Simulation summary

formula & space group & system & functional & remark & result & expt. \\
\hline
IrIn3 & Cmcm & (010) surface, 9.6 Å film & DFT-HSE06 & - & calculated energy gap 0.00 eV & bulk IrIn3 (P42/mnm): band gap 0 eV (metallic, no gap) \\
WNiSi & Pnma & (001) surface, 10.4 Å film & SevenNet-l3i5 (machine-learned potential) & - & surface formation energy 2.41 J/m² & - \\
HfNi$_4$Si$_2$ & P4$_2$/mnm, tetragonal & substitutional Sn on the Si site, substitution level 1/8 & DFT-r2SCAN & - & a-axis lattice constant 6.933 angstrom; unit-cell edge length c 3.697 angstrom; ⟨d⟩ from the doped site to its 6 NNs 2.474 angstrom; relative variation of the volume per atom 2.948 % & - \\
Fr$_2$RbSb & P6$_3$/mmc, hexagonal & - & PET-MAD-S 1.6 (machine-learned potential) & - & lowest optical phonon frequency at Γ (imaginary shown as negative) 23.07 cm^-1 & - \\
GaAlNAs & P222$_1$, orthorhombic & substitutional Se on the As site, substitution level 1/8 & r²SCAN+SOC & - & substitutional energy -0.75 eV & - \\
Sc$_4$PtNi$_3$(11-20) slab & R-3m, rhombohedral & thickness t = 6.7 Å & HSE12s & doubtful: it includes the strain energy of another functional's geometry & surface formation energy 1.38 J/m² & - \\
CuAl$_2$Se$_3$I(010) slab & Cm, monoclinic & thickness t = 7.8 Å & PET-OMat-S+D3(BJ) (machine-learned potential) & - & surface formation energy 0.60 J/m² & - \\
Hf$_2$As(10-10) slab & P-62m, hexagonal & thickness t = 18.7 Å & HSE12 & - & N(E) within ~0.2 eV of E$_F$ 0.360 states/eV per atom & - \\
Sn$_5$S$_6$(010) slab & C2/m, monoclinic & thickness t = 11.2 Å & DFT-PBEsol & - & calculated minimum direct band gap 0.390 eV & - \\
La3Mn2N5 & Immm & (100) surface, 3.6 Å film & DFT-PBEsol & not the ground state & N(E) within ~0.2 eV of E$_F$ 0.313 states/eV per atom; spin polarization near the Fermi level 36.16 %; largest atomic spin magnetic moment 3.058 μB & - \\
Ta$_2$WMn & P4/mmm, tetragonal & - & DFT-r2SCAN & - & V/N 15.6 Å³ per atom & - \\
KTl & P63/mmc & (10-10) surface, 13.9 Å film & DFT (LDA) & doubtful: it includes the strain energy of another functional's geometry & surface formation energy 0.43 J/m² & - \\
Ti$_3$Co$_2$Pd$_2$As$_4$ & Pm, monoclinic & - & DFT-HSE06 & - & N(E) within ~0.4 eV of E$_F$ 0.378 states/eV per atom & - \\
ThCo$_2$P$_2$ & P4/nmm, tetragonal & - & DFT-HSE06 & - & N(E) within ~0.2 eV of E$_F$ 0.213 states/eV per atom; spin polarization near the Fermi level 16.25 %; largest atomic spin magnetic moment 1.131 μB & - \\
MgMoO4 & P4/nbm & - & DFT (LDA) & - & electron band mass 1.18 m_e & - \\
Mg$_2$MnAu$_9$ & P4/mmm, tetragonal & neutral Mg on the Au site (site 1 of 4), 24-atom supercell, referenced to the pure elements & PET-OMat-S (machine-learned potential) & - & defect formation energy -0.77 eV & - \\